At the r²SCAN level, the palladium nickel bromide PdNiBr6 [R-3, rhombohedral] (remark: not the ground state) shows a net magnetic moment of 0.25 μB/atom.
According to PBEsol, CaZn4Se4Te [Imm2, orthorhombic] has a lowest optical phonon at the zone centre (negative if imaginary) of 23.29 cm⁻¹.
At the r²SCAN level, the barium strontium titanium oxide Ba2SrTi3O9 [P3m1, trigonal] shows a mean electron effective mass of 0.87 m_e.
According to HISS, the titanium niobium aluminum carbide Ti6NbAlC4 [P-6m2, hexagonal] has a volume of 12.6 Å³/atom.
According to r²SCAN, the lithium indium aluminum telluride Li2InAlTe4 [I-4, tetragonal] has a hole mass (harmonic mean over directions) of 0.488 m_e and a highest zone-centre vibration of the computed cell of 325.3 cm⁻¹.
According to PBEsol, the gold chromium sulfide AuCrS2 [R-3m, rhombohedral] (ε_biax = -2% in the (10-10) plane) has a volume of 18.0 Å³/atom. As measured, unstrained AuCrS2 (R3m) has a volume of 18.78 Å³/atom (diffraction).
At the MACE-MPA-0 (machine-learned potential) level, the titanium tantalum carbide Ti3TaC [Pm-3m, cubic] shows a formation energy of -0.25 eV/atom.
According to PBEsol, pyrite-type SiAs2 has a density of states within about 0.4 eV of the Fermi level of 0.196 states/eV per atom.